At the DFT (r2SCAN) level, VWC2 (space group Pmm2, no. 25) shows an average volume per atom of 9.8 Å³/atom. At the DFT (PBE) level, antifluorite Na2S (space group Fm-3m) (at 3 GPa) shows an average volume per atom of 21.7 Å³/atom. When Na2S (Fm-3m) at ambient pressure is measured, the volume is 23.39 Å³/atom (diffraction). According to DFT (PBE), Al2TaB6 (space group R-3m, no. 166) has an average volume per atom of 8.9 Å³/atom. At the PET-OMAD-S (machine-learned potential) level, AlTi2B6 (space group R-3m, no. 166) shows an average volume per atom of 8.4 Å³/atom. According to DFT (PBEsol), zinc-blende BeSe (space group F-43m) (-0.75% biaxial strain in the (001) plane) has an average volume per atom of 16.7 Å³/atom. At the DFT (PBEsol) level, TaAl3 (tantalum trialuminide) (space group P4/mmm, no. 123) shows an average volume per atom of 16.4 Å³/atom. In experiments on TaAl3 (I4/mmm), the volume is 15.75 Å³/atom (293 K, diffraction). At the DFT (PBE) level, MoTiN2 (space group P-6m2, no. 187) shows an average volume per atom of 9.8 Å³/atom. At the DFT (PBEsol) level, SrZn2Sb2 (space group P-3m1) shows an average volume per atom of 26.4 Å³/atom. In experiments on it, the volume is 27.06 Å³/atom (diffraction). According to DFT (PBEsol), Al2PAs (space group P-4m2, no. 115) has an average volume per atom of 21.6 Å³/atom. At the PET-OMAD-S (machine-learned potential) level, AuCu3-type Ga3Sc shows an average volume per atom of 16.5 Å³/atom. In experiments on it, the volume is 17.17 Å³/atom (diffraction). At the PET-OMat-S+D3(BJ) (machine-learned potential) level, wurtzite aluminium nitride (space group P63mc, no. 186) shows an average volume per atom of 10.4 Å³/atom. In experiments on it, the volume is 10.43 Å³/atom (diffraction). According to PET-MAD-S 1.6 (machine-learned potential), cubic indium(III) phosphide (space group F-43m, no. 216) (P = 4 GPa) has an average volume per atom of 24.3 Å³/atom. Experiment gives InP (F-43m) at ambient pressure a volume of 25.41 Å³/atom (diffraction).